As measured, CuBe (Pm-3m) has a volume of 9.82 Å³/atom (diffraction). With DFT-PBEsol, we obtain for CuBe [Pm-3m] a cell volume per atom of 9.4 Å3/atom.
Calculations on Mo3Si4Ge2 [C2] with DFT-r2SCAN yield a cell volume per atom of 13.9 Å3/atom.
Calculations on Ca4BaTeSe4 [C2/m] with DFT-PBEsol yield a cell volume per atom of 28.3 Å3/atom.
With DFT-r2SCAN, we obtain for CoAsP [P2_1/c] a cell volume per atom of 14.1 Å3/atom.
Experiment gives LaRh3B2 (P6/mmm) a volume of 13.63 Å³/atom (diffraction). Calculations on LaRh3B2 [P6/mmm] with SevenNet-l3i5 (machine-learned potential) yield a cell volume per atom of 13.9 Å3/atom.
With DFT-HSE06, we obtain for Pd2CuPt3Rh3Ti3 [P-1] a cell volume per atom of 14.2 Å3/atom.
With CHGNet 0.3.0 (machine-learned potential), we obtain for TiVO4 [Imm2] a cell volume per atom of 11.7 Å3/atom.
With PET-OMat-S (machine-learned potential), we obtain for PdCo2Ti2 [P4/mbm] a cell volume per atom of 13.6 Å3/atom.